Computed values

We ran DFT (PBEsol) on Li₂SbPO₆ [R3̄, No. 148] and found that its bulk modulus is 179 GPa. We ran r2SCAN+D3(BJ) on molybdenum mononitride (MoN) [P6₃/mmc, No. 194] and found that its energy of formation is -0.56 eV/atom. Measurements on MoN (phase not stated) find a formation enthalpy of -17 kcal/mol. We ran DFT (r2SCAN) on Ru₅Cu₂Al₇ [P4/mmm, No. 123] (+2.4% biaxial strain in the (001) plane, other dimensions held) (remark: doubtful: the average over energy may be far from the value at the Fermi level itself, and can even change the other way) and found that its density of states within about 0.4 eV of the Fermi level is 0.454 states/eV per atom. We ran MACE-MPA-0 (machine-learned potential) on Rh2P [Fm-3m] (on the lattice of Rh2As) and found that its bulk modulus is 142 GPa. When MoPt₂ [Immm, No. 71] (+2.4% biaxial strain in the (001) plane, other dimensions held) is calculated with DFT (PBE), the calculated band gap is 0.00 eV. When YAlN₂ [P3m1, No. 156] (on the lattice of InAlN2) is calculated with PET-OMat-S (machine-learned potential), the elastic constant C11 is 237.9 GPa, the elastic constant C12 is 126.2 GPa, the elastic constant C13 is 140.8 GPa, the elastic constant C33 is 274.6 GPa and the elastic constant C44 is -2.37 GPa. We ran r2SCAN+D3(BJ) on ordered In₀.₅Ga₀.₅N [R3̄m, No. 166] (remark: without LO-TO splitting) and found that its top optical phonon is 602 cm-1. When GaAl₂B₂As₅ [Imm2, No. 44] (-1% uniaxial strain along [100]) is calculated with DFT (PBEsol), the volume is 18.7 Å³/atom. When Ba₂YInTe₅ [Cmc2₁, No. 36] is calculated with DFT (r2SCAN), the volume is 37.2 Å³/atom. Experiment gives it a volume of 35.49 Å³/atom (153 K, diffraction). When FePb₂TaO₆ [Fm3̄m, No. 225] is calculated with LDA+U (remark: not the ground state), the net moment is 0.50 μB/atom. We ran PET-OMat-S (machine-learned potential) on Hf₂N₂S [P6₃/mmc, No. 194] (-4.5% biaxial strain in the (0001) plane) and found that its energy relative to the unstrained cell is 77.58 meV/atom and its mean in-plane stress, positive in tension is -20.22 GPa. When rutile-type zinc fluoride is calculated with optB88-vdW (remark: doubtful), the hole mass (harmonic mean over directions) is 3.021 m_e.